DFT results

| crystal | space group | system | theory | remark | result | measured |
|---|---|---|---|---|---|---|
| α-cristobalite-like carbon dioxide | - | - | r2SCAN+D3(BJ) | - | volume 7.4 Å³ per atom | CO2 (Pa-3): volume = 14.82 Å³/atom (150 K, diffraction) |
| zincblende Si0.5Ge0.5(110) | - | film thickness: 21.8 Å, termination: H | DFT-LDA | - | theoretical band gap 0.76 eV | Si0.5Ge0.5 (alloy, amorphous): optical gap = 1.43 eV (film, hydrogenated a-Si,Ge:H, about 50 at.% Ge, magnetron sputtered, Tauc plot) |
| Sn3S2Se4 | R3 | nanosheet, 2L | HSE06@PBE | - | theoretical smallest direct gap 1.651 eV | - |
| hcp lanthanum(0001) | P63/mmc | film 11.9 angstroms in thickness | rev-vdW-DF2 | - | work function 3.41 eV | La (phase not stated): work function = 3.3 eV (thermionic) |
| MoSiC2 | P3m1 | neutral molybdenum-site vacancy (V(Mo)) (site 2 of 2), supercell size: 32 atoms | r²SCAN | - | density of states within about 0.4 eV of the Fermi level 0.404 states/eV per atom | - |
| ilmenite TiFeO3 | R-3 | Ni substituting for Fe, 1 in 8 | GGA-PBEsol | doubtful | substitution energy 0.70 eV | - |
| PdAgCuIn | P3m1 | - | GGA-PBE | - | lowest optical phonon at the zone centre (negative if imaginary) 62.77 cm⁻¹ | - |
| ScGa2N3 | P3m1 | neutral gallium-site vacancy (V(Ga)) (site 2 of 4), supercell size: 48 atoms | r²SCAN | - | theoretical gap between filled and empty levels 0.919 eV | - |
| alpha-Ta2C | P-3m1 | (10-10) surface, 13.5 Å film | GGA-PBE | - | surface energy 3.63 J/m² | - |
| TiMoS4 | P-6m2 | arsenic on the sulfur site (As(S)) (next to 3 Mo), sublattice concentration 1/16 | rev-vdW-DF2 | doubtful: it includes the strain energy of another functional's geometry | substitution energy 1.98 eV | - |
| ZnCl2 | R-3m | sheet, 4 layers | RPBE+D3(BJ) | - | ionization potential 7.78 eV | - |
| RuCoNiAl(110) | F-43m | film 8.1 angstroms in thickness | DFT-LDA | - | density of states within about 0.2 eV of the Fermi level 1.422 states/eV per atom; spin polarisation near the Fermi level -2.11 %; largest spin moment on one atom 1.224 μB | - |
| alpha-silicon nitride | - | - | PBE+D3 | doubtful: it includes the strain energy of another functional's geometry | energy of formation -1.18 eV per atom | formation enthalpy = -828.9 kJ/mol, or -1.227 eV/atom (α) |
| ordered Hf0.5Zr0.5GeO4 | I-4m2 | antimony on the germanium site (Sb(Ge)) (site 1 of 2), sublattice concentration 1/6 | GGA-PBEsol | - | lattice constant a 6.699 Å; lattice constant c 6.374 Å; mean distance from the doped site to its 4 nearest neighbours 1.942 Å; change in volume per atom 2.608 % | - |
| InAlSbBi(11-20) | R3m | film 9.2 angstroms in thickness | PBE+D3(BJ) | - | ionization potential 4.29 eV | - |
| AgCu(001) | C2/m | film 12.9 angstroms in thickness | r²SCAN | - | density of states within about 0.2 eV of the Fermi level 0.308 states/eV per atom | - |
| ordered Mg0.2Cd0.6Zn0.2Te(11-20) | R3m | film 4.5 angstroms in thickness | LAK | doubtful: it includes the strain energy of another functional's geometry | surface energy 0.24 J/m² | - |
| ordered Sc0.4In0.4Al0.2N | R3m | neutral hydrogen in an interstitial position (H(i)), supercell size: 40 atoms | GGA-PBEsol | - | theoretical widest gap near the Fermi level 1.788 eV; theoretical gap between filled and empty levels 0.000 eV | - |
| FeCoB2(100) | I-4m2 | film 7.3 angstroms in thickness | MACE-MPA-0 (machine-learned potential) | - | surface energy 2.73 J/m² | - |
| Sr3SnHf2O9 | Cmmm | - | GGA-PBEsol | doubtful | hole mass (harmonic mean over directions) 1.152 m_e | - |
| ordered Ga0.5Al0.5P | Pmn21 | neutral gallium-site vacancy (V(Ga)), relative to the pure elements, supercell of 32 atoms | GGA-PBEsol | doubtful: it includes the strain energy of another functional's geometry | defect formation energy 4.72 eV | - |
| Sc2GaN3 | P-3m1 | neutral gallium-site vacancy (V(Ga)), supercell size: 24 atoms | GGA-PBE | doubtful | net spin moment of the cell 0.159 μB; largest spin moment on one atom 0.016 μB | - |
| VWMoSi6(100) | Fmm2 | film 4.5 angstroms in thickness | GGA-PBEsol | - | surface energy 2.35 J/m² | - |
| ordered Hf0.5Zr0.5N | P-6m2 | - | GGA-PBEsol | doubtful | mean Fermi velocity 5.832 10⁵ m/s | - |
| Li4PCl(11-20) | R-3m | film 6.3 angstroms in thickness | GGA-PBE | - | electron affinity 2.75 eV | - |
| Sn2GeSeTe2 | P3m1 | - | r²SCAN | - | mean electron mass 0.27 electron masses | - |
| TaRe(100) | Cmmm | film 6.3 angstroms in thickness | DFT-LDA | - | surface energy 3.84 J/m² | - |
| ordered Ba0.5Ca0.5F2(11-20) | R-3m | film 6.2 angstroms in thickness | PBE0@PBE | - | theoretical band gap 7.95 eV | - |
| rutile chromium dioxide | P42/mnm | neutral chromium-site vacancy (V(Cr)), supercell size: 24 atoms | PW91 | - | density of states within about 0.4 eV of the Fermi level 0.333 states/eV per atom; spin polarisation near the Fermi level 89.19 %; net spin moment of the cell 9.995 μB; largest spin moment on one atom 1.865 μB | - |
| ordered Mg0.5Cd0.5Se | P63mc | bromine on the selenium site (Br(Se)) (next to 1 Cd and 3 Mg), 25% Br doping | PBEsol+D3 | - | theoretical widest gap near the Fermi level 0.866 eV; theoretical gap between filled and empty levels 0.000 eV | - |
| orthorhombic germanium monosulfide | Pnma | nanosheet, 4L | HSE06@PBE | - | electron affinity 3.29 eV | GeS (Pnma): electron affinity = 4.11 eV (photoemission ionisation energy minus band gap) |
| Cd2MgSe3(100) | I-4m2 | film 8.6 angstroms in thickness | GGA-PBEsol | - | mean distance to the nearest neighbour 2.564 Å; distance between the film's outermost nuclei 6.856 Å; shortest distance between two atoms 2.517 Å | - |